Calculated properties

According to PET-OMat-S (machine-learned potential), CdZn2S3 (P3m1) has a volume per atom of 22 Å³/atom.
At the DFT-LDA level, PbFe₂SnO₆ (Fm3̄m, No. 225) shows a net spin moment of 0.6 Bohr magnetons per atom.
According to DFT (PBEsol), TiSi₃O₈ (P6̄m2, No. 187) (P6̄m2-type order, 50% pairs of dissimilar atoms) has an energy difference ΔE with respect to the P3m1 arrangement having 50% dissimilar-atom pairs of 0.270 meV/atom.
At the DFT (PBEsol) level, a sheet of MoReS₂Te₂ (uniaxial strain ε_xx = +2.4%, x ∥ shortest lattice vector) shows a calculated E_gap of 0.0 eV.
According to DFT-LDA, ordered Ge₀.₁₂₅Si₀.₈₇₅ (Amm2, No. 38) ((100) in-plane biaxial strain of -0.5%) has a m_h* (harmonic average over directions) of 0.216 m₀, an elastic strain energy of 0.620 meV/atom and an average in-plane stress (tensile positive) of -1.038 GPa.
According to mBJ, MnTiO₃-I has a net spin moment of 0.0 Bohr magnetons per atom.
At the LDA+U level, Cd₂MgWO₆ (I4/m, No. 87) (using the Sr₂MgWO₆ cell parameters) (remark: doubtful) shows a m_h* (harmonic average over directions) of 2.478 m₀.
At the DFT (PBEsol) level, Fe₂Mo (P6₃/mmc, No. 194) ((101̄0) in-plane biaxial strain of +1%) (remark: doubtful) shows a N(E) within ~0.4 eV of E_F of 1.219 states/eV per atom, a spin polarization P close to the Fermi level of 9.60 %, a largest on-site spin moment of 1.111 μB, an elastic strain energy of 3.345 meV/atom and an average in-plane stress (tensile positive) of 4.811 GPa.
At the GFN1-xTB (tight binding) level, normal spinel MgGa₂O₄ shows a volume per atom of 11 Å³/atom.
According to DFT (PBEsol), a sheet of MoTe₂ (remark: without LO-TO splitting) has a highest optical phonon frequency at Γ of 296 cm⁻¹.
At the r2SCAN meta-GGA level, VC (P6̄m2, No. 187) ((0001) in-plane biaxial strain of +2%) shows a volume per atom of 10 Å³/atom. As measured, unstrained VC (Fm-3m) has a volume of 9.14 Å³/atom (diffraction).
At the r2SCAN meta-GGA level, TiV₄Si₃ (I4/mcm, No. 140) ((001) in-plane biaxial strain of +2.4%) (remark: doubtful: the average over energy may be far from the value at the Fermi level itself, and can even change the other way) shows a N(E) within ~0.4 eV of E_F of 0.744 states/eV per atom.